[r2SCAN+rVV10] Na4CuSc2In3ZrS12 (No. 12): net magnetic moment = 0.00 μB per atom
[a learned potential, on a structure that the potential relaxed and DFT didn't] Li31GdPO8Cl15 (No. 99): volume by a learned potential, on a structure that it relaxed and DFT didn't = 13.51 Å³ per atom, formation energy by a learned potential, on a structure that it relaxed and DFT didn't = -2.035 eV per atom, energy above rivals by a learned potential, on a structure that it relaxed and DFT didn't = 68 meV per atom
[HSE06] V2O5 (No. 85): calculated band gap = 2.56 eV [measured: V2O5 (orthorhombic layered (Pmmn)): optical gap = 2.38 eV (optical reflectance)]
[r2SCAN+U] Sr5Mn5O13 (P4/m): bulk modulus = 134 GPa
[r2SCAN] RbTa3Mo6Si18N36 (No. 174): bulk modulus = 76 GPa
[r2SCAN] CsNb12C6O6 (No. 162): formation energy = -1.44 eV per atom
[HSE06+D3] TlIn3(OH)8F4 (P-1): volume = 10.6 Å³ per atom
[the study of adsorption in BEEF-vdW (on RPBE's structures)] (100)-oriented Ti2Ru3O10 surface (No. 65), slab: large: spread of the adsorption energy of O over BEEF-vdW's ensemble = 0.38 eV, spread of the adsorption energy of OOH over BEEF-vdW's ensemble = 0.35 eV, spread of the adsorption energy of O less that of OOH over BEEF-vdW's ensemble = 0.30 eV
[r2SCAN] SrZn2Si2 (I4/mmm), (103) surface: work function = 3.84 eV
[PBEsol] Pr2PdSnO7 (No. 74), neutral vacant O site (Va(O)), O-rich growth conditions: formation energy = 2.27 eV
[r2SCAN] LiPt (R-3m): shear modulus = 55 GPa, Young's modulus = 143 GPa
[r2SCAN+rVV10] (0001)-oriented LiGaO2 surface (No. 164): surface energy = 0.17 J/m²